Simulation summary

* antifluorite magnesium plumbide, uniaxially strained by +1% along [110]: PBE (remark: without LO-TO splitting) highest optical phonon frequency at Γ 218 1/cm
* NbIr2RhO8 [#44]: PBEsol E_form -1.39 eV per atom
* Ga2MgGeN4 [#82]: PBEsol (remark: doubtful) hole effective mass (harmonic mean over directions) 0.481 m₀
* Tm6CoSi2S14 [P3]: PBE lattice parameter a 9.544 Å, c-axis lattice parameter 5.860 Å
* GaAl2In9Te3Se9 [#157], +2% biaxial strain parallel to (0001): PBE+D3(BJ) calculated E_gap 0.19 eV
* InGaSb2 [P3m1]: SevenNet-l3i5 (machine-learned potential) VRH shear modulus G 14.42 GPa, VRH-averaged elastic modulus E 37.99 GPa, c11 57.52 GPa, c12 27.40 GPa, c13 21.31 GPa, c33 56.62 GPa
* PbZrBa2O6 [#225]: MACE-MPA-0 (machine-learned potential) E_form -2.62 eV per atom
* CsCl-type MgRh [Pm-3m]: vdW-DF-C09 E_form -0.41 eV per atom
* Ti2SnPb3O9 [#8]: r2SCAN E_form -2.22 eV per atom
* W2SSe3 [#164], P-3m1 ordered phase, 20% dissimilar pairs: GFN1-xTB (tight binding) calculated minimum direct energy gap 1.132 eV
* In2Sn2Au [#21]: SevenNet-l3i5 (machine-learned potential) V/N 26.0 Å³ per atom
* In3Ga5Se6S2 [P3m1], +1% biaxial strain in the (0001) plane: r²SCAN+D4 calculated E_gap 1.02 eV
* Zn3Ni3Ge2 [#25]: r2SCAN N(E) within ~0.2 eV of EF 0.373 states/eV per atom
* HgCu2SiSe4 [#82], under 4 GPa pressure: PBEsol lattice parameter a 5.513 Å, c-axis lattice parameter 11.07 Å, ρ 6.629 g/cc, avg. NN distance rNN 2.345 Å, shortest bond length from Se to its first coordination sphere 2.293 Å, longest Se–neighbour distance in the first coordination sphere 2.593 Å; vs observed: HgCu2SiSe4 (wurtz-stannite, Pmn21) at ambient pressure: density 6.248 g/cm³ (300 K, X-ray)
* Zn5S3SeTe [#44]: vdW-DF-cx V/N 22.3 Å³ per atom
* AlInYN3 [#12], fixed ScInAlN3 cell: PBEsol (remark: without LO-TO splitting) highest optical phonon frequency at Γ 696 1/cm
* AlSc3N4 [#47]: PBEsol (remark: doubtful: two programs disagree under PBEsol) lowest ω_opt(Γ) (< 0 if imaginary) 114.5 1/cm
* stishovite (SiO2) [P42/mnm], at 4 GPa: SevenNet-0 (machine-learned potential) enthalpy with the P63/mmc phase taken as zero -39.02 meV/atom
* In2TeS [#69], (010) in-plane biaxial strain of +3%, no out-of-plane cell relaxation: SevenNet-l3i5 (machine-learned potential) strain-induced change in total energy 7.433 meV/atom, average in-plane stress (tensile positive) 1.187 GPa
* W2TiRuO8 [Pm], +1% biaxial strain in the (001) plane: PBE lattice parameter a 4.881 Å, b-axis length 2.884 Å, c-axis lattice parameter 9.544 Å, ρ 7.968 g/cc, avg. NN distance rNN 1.938 Å, shortest bond length from W to its first coordination sphere 1.852 Å
* β-TaNO, uniaxially strained by -1.2% along [001]: r2SCAN V/N 10.7 Å³ per atom; vs observed: unstrained TaNO (P21/c): volume 10.76 Å³/atom (diffraction)
* Ge5C7 [#156], under 4 GPa pressure: GFN1-xTB (tight binding) N(E) within ~0.4 eV of EF 0.180 states/eV per atom
* AlGaIn2O6 [#8], uniaxially strained by +0.8% along [010]: PBE (remark: doubtful) hole effective mass (harmonic mean over directions) 4.015 m₀
* Pb2Si2CGe3 [Amm2], on the lattice of Sn2Si2CGe3: PBE N(E) within ~0.2 eV of EF 0.325 states/eV per atom